{"formula": "yttrium boride (YB6)", "sg": "#221", "case": "substitutional Hf impurity at the Y site, on 1 of 8 sublattice sites", "xc": "optB88-vdW", "remark": "doubtful: it includes the strain energy of another functional's geometry", "energy of substitution [eV]": 2.83}
{"formula": "BrNTi2", "sg": "#187", "case": "substitutional F impurity at the N site, -1% biaxial strain in the (0001) plane (indexed on the ordered cell), 1 in 9", "xc": "r2SCAN", "energy of substitution [eV]": -0.17}
{"formula": "β-LiPb", "xc": "PBE", "E_f [eV per atom]": -0.29, "expt.": "formation enthalpy = -0.317 eV/atom (β-brass type, 298 K)"}
{"formula": "C2N2Nb3V", "sg": "#187", "case": "substitutional Bi impurity at the Nb site (next to 3 C and 2 N), dopant: Bi, 16.7%", "xc": "LDA", "DOS near E_F (about ±0.4 eV) [states/eV per atom]": 0.497}
{"formula": "TaAs", "sg": "I41md", "xc": "PBEsol", "volume per atom [Å3/atom]": 17.1}
{"formula": "TiO2-II", "sg": "Pbcn", "case": "(010) surface, 8.2 Å film", "xc": "PBE", "valence band maximum below the vacuum level [eV]": 7.16, "expt.": "TiO2 (anatase, I41/amd): ionisation energy = 7.3 eV (valence band maximum relative to vacuum)"}
{"formula": "Mo2S3Se", "sg": "#156", "xc": "PBEsol0", "calculated largest gap near E_F [eV]": 1.939, "calculated occupied-unoccupied gap [eV]": 1.939, "expt.": "Mo2S3Se (alloy, P63/mmc): optical gap = 1.79 eV (1 layer, photoluminescence)"}
{"formula": "bismuth indium gallium oxide (Bi2InGaO6)", "sg": "#146", "case": "substitutional Cd impurity at the Bi site (3-fold site), on 1 of 6 sublattice sites", "xc": "PET-MAD-S 1.6 (machine-learned potential)", "energy of substitution [eV]": -0.20}
{"formula": "Al2O3", "case": "(0001) film, about 13 Å thick, with In for the outermost Al", "xc": "HSE06@PBE", "CBM depth below vacuum [eV]": 2.14}
{"formula": "nickel silicide (NiSi)", "sg": "#59", "case": "(010) face, 9.8 Å thick", "xc": "vdW-DF2", "surface energy per unit area [J/m2]": 1.09}
{"formula": "Ta2O5", "sg": "Cmmm", "case": "(010) surface, 13.1 Å film", "xc": "PBEsol", "CBM depth below vacuum [eV]": 4.78, "expt.": "Ta2O5 (phase not stated): electron affinity = 3.3 eV"}
{"formula": "Re-Ni-Ga-Al compound Re2Ni4GaAl", "sg": "#12", "xc": "PBEsol", "E_f [eV per atom]": -0.02}
{"formula": "SiGe", "sg": "R-3m", "case": "(11-20) surface, 5.9 Å film, hydrogen-capped", "xc": "rSCAN", "CBM depth below vacuum [eV]": 3.19}
{"formula": "Ti4CN3", "sg": "C2/m", "xc": "PET-OMat-S (machine-learned potential)", "lowest zone-centre optic mode frequency (negative when imaginary) [cm⁻¹]": 193.9}
{"formula": "In-Bi compound InBi", "sg": "#129", "case": "(100) face, 7.3 Å thick", "xc": "WC", "remark": "doubtful: it includes the strain energy of another functional's geometry", "surface energy per unit area [J/m2]": 0.46}
{"formula": "(010)-oriented MnP-type PtSi surface", "case": "7.3 Å thick", "xc": "LDA", "remark": "doubtful: it includes the strain energy of another functional's geometry", "surface energy per unit area [J/m2]": 1.89}
{"formula": "D019 Ni3Sn", "xc": "LDA", "E_f [eV per atom]": -0.15, "expt.": "formation enthalpy = -24.6 kcal/mol (MgCd3 type, 298 K)"}
{"formula": "Zn2STe", "sg": "R3m", "case": "(11-20) surface, 6.1 Å film", "xc": "HSE06@PBE", "CBM depth below vacuum [eV]": 3.48}
{"formula": "magnesium scandium sulfide (MgSc2S4)", "sg": "#227", "xc": "MACE-MPA-0 (machine-learned potential)", "volume per atom [Å3/atom]": 22.0, "expt.": "volume = 21.43 Å³/atom (diffraction)"}
{"formula": "B2C2Ir6LuY", "sg": "#187", "xc": "SCAN", "DOS near E_F (about ±0.4 eV) [states/eV per atom]": 0.317}
{"formula": "Ga4PN3", "sg": "P-43m", "xc": "r2SCAN+D3(BJ)", "calculated occupied-unoccupied gap [eV]": 0.138}
{"formula": "CrGeTe3", "case": "substitutional Al impurity at the Cr site in a sheet, on 1 of 6 sublattice sites", "xc": "PBEsol", "max. atomic spin moment m_s [μB]": 2.994}
{"formula": "As2S9SbTl9", "sg": "#156", "xc": "PBE", "volume per atom [Å3/atom]": 29.7}
{"formula": "(110)-oriented CuAu-type NiPt surface", "case": "3.8 Å thick", "xc": "PBE", "DOS near E_F (about ±0.2 eV) [states/eV per atom]": 1.585, "spin polarization around the Fermi energy [%]": -56.78, "max. atomic spin moment m_s [μB]": 0.822}
{"formula": "(10-11)-oriented ilmenite LiNbO3 surface", "case": "17.3 Å thick", "xc": "PBE", "surface energy per unit area [J/m2]": 0.63}
{"formula": "Ru-Cu-Al compound RuCuAl4", "sg": "#11", "xc": "PBEsol", "minimum interatomic distance [Å]": 2.477}
{"formula": "indium vanadium carbide (InVC2)", "sg": "#160", "case": "(11-20) face, 10.2 Å thick", "xc": "rSCAN", "remark": "doubtful: it includes the strain energy of another functional's geometry", "surface energy per unit area [J/m2]": 1.67}
{"formula": "ScBiSb2Te6", "case": "Ge substituting for Sb (site 1 of 2) in a sheet, 1 in 4", "xc": "PBEsol", "calculated largest gap near E_F [eV]": 0.776, "calculated occupied-unoccupied gap [eV]": 0.000}
{"formula": "As3PSn4", "sg": "#221", "xc": "PBEsol", "E_f [eV per atom]": -0.10}
{"formula": "(010)-oriented GeMoSi3W surface", "sg": "#38", "case": "4.6 Å thick", "xc": "PW91", "electron work function [eV]": 4.40}
{"formula": "(001)-oriented rock-salt PbSe surface", "case": "15.6 Å thick", "xc": "HSE06", "valence band maximum below the vacuum level [eV]": 4.83}
{"formula": "(001)-oriented rutile O2Sn surface", "case": "4.9 Å thick", "xc": "r2SCAN+rVV10", "CBM depth below vacuum [eV]": 5.75, "expt.": "O2Sn (P42/mnm): electron affinity = 4.8 eV"}